Simulation summary

formula & space group & system & functional & remark & result & experiment \\
\hline
AlGa5P5As & No. 8 & -1% equibiaxial strain in (001) & MACE-MPA-0 (machine-learned potential) & - & strain-induced change in total energy 1.639 meV per atom; average in-plane stress (tensile positive) -1.266 GPa & - \\
brookite (titanium(IV) oxide) & - & +1.5% equibiaxial strain in (100) & SevenNet-0 (machine-learned potential) & - & volume per atom 11 A^3/atom & unstrained TiO2 (Pbca): volume = 10.72 Å³/atom (diffraction) \\
CoFe3B4 & No. 6 & -0.75% equibiaxial strain in (001) & PBE & - & DOS within ~0.2 eV of E_F 0.673 states/eV per atom; near-E_F spin polarization -70.28 %; maximum local spin moment 1.315 Bohr magnetons; strain-induced change in total energy 1.195 meV per atom; average in-plane stress (tensile positive) -3.365 GPa & - \\
Ni5Mn2P7 & No. 36 & - & PBE & - & calculated lowest unoccupied minus highest occupied band energy on the Brillouin-zone sampling grid (can exceed the band gap, 0 if smaller than 0.1 eV) 0.00 eV & - \\
Ni3Pt3Fe2 & No. 99 & [001] axis strained uniaxially by +1% & MACE-MPA-0 (machine-learned potential) & - & volume per atom 13 A^3/atom & - \\
MgZnO2 & P4/mmm & - & PBE & - & lowest zone-centre optic mode frequency (negative when imaginary) 181.2 cm-1 & - \\
NiFeO2 & No. 12 & [010] axis strained uniaxially by +0.5% & SevenNet-l3i5 (machine-learned potential) & doubtful: it relaxed to a cell whose proportions differ from the given one's by over 8% & strain-induced change in total energy 0.138 meV per atom; uniaxial normal stress (compression negative) 0.740 GPa & - \\
Bi2As2SeS3Te2 & - & 2D form & HSE06 & doubtful & ionization energy 6.1 eV & - \\